First-principles data

Calculations on Ga4SnAs2Se [I-42m] with r²SCAN+rVV10 yield a heat of formation of -0.33 eV per atom.
With r2SCAN, we obtain for a (1 0 0)-oriented surface of cubic Ho2CdTe4 [Fd-3m] (remark: may be polar) a γ_surf of 0.49 J m⁻².
Calculations on La3SbO3 [C2/m] with HSE06 yield a V/N of 22.1 Å3/atom. In the lab, it shows a volume of 22.02 Å³/atom (293 K, diffraction).
With r2SCAN, we obtain for hexagonal ScInO3 [P63/mmc] a density ρ of 5.34 g/cm3 and an atomization energy per atom of 5.68 eV per atom.
Calculations on Ag2ZnIn2S5 [Cm] with r²SCAN+rVV10 yield a B0 of 65 GPa.
Calculations on antiperovskite La3InO with linear response in r²SCAN yield an electron-phonon coupling strength from r²SCAN with any correction for spin-orbit interaction of 0.32.
With r2SCAN, we obtain for hexagonal Lu5NiPb3 [P63/mcm] a modulus of rigidity (G) of 39 GPa and a modulus of elasticity in tension of 97 GPa.
With r²SCAN with the coupling to phonons, we obtain for cubic AuAs2 [Pa-3] a Sommerfeld constant γ from r2SCAN of 4.02 mJ/(mol K²).
With r²SCAN+rVV10, we obtain for TlIBr2 [R-3m] a V/N of 44.4 Å3/atom.
With HSE06, we obtain for orthorhombic BaLaCuTe3 [Cmcm] a computed minimum direct band gap of 1.65 eV.
Calculations on trigonal Sc4V2O9 [P-3c1] with r2SCAN yield a heat of formation of -3.40 eV per atom.
With r2SCAN, we obtain for a (0 1 0)-oriented surface of orthorhombic YCo3Ni2 [Cmmm] a γ_surf of 1.90 J m⁻².
With r²SCAN+rVV10, we obtain for cubic Sn3Te4 [Pm-3m] a modulus of rigidity (G) of 12 GPa and a modulus of elasticity in tension of 34 GPa.
With PBEsol, we obtain for LiLa3Se4 [Pm-3m] (wavelength: 633, thickness: 10) a b* (yellowness/blueness) of -3, a chroma C* of 4, a solar absorption efficiency of a flat surface of 66 %, a luminous transmittance in daylight (10 nm film) of 74 %, a hyperbolic window width ΔE of 0.00 eV and a ΔR between polarizations at 633 nm of 0 points.
With r²SCAN+rVV10, we obtain for cubic PtAsP [P213] a modulus of rigidity (G) of 117 GPa and a modulus of elasticity in tension of 287 GPa.
With r²SCAN, from the optical spectrum, we obtain for hexagonal Rb3O [P63/mcm] an intraband plasma frequency of 1.95 eV.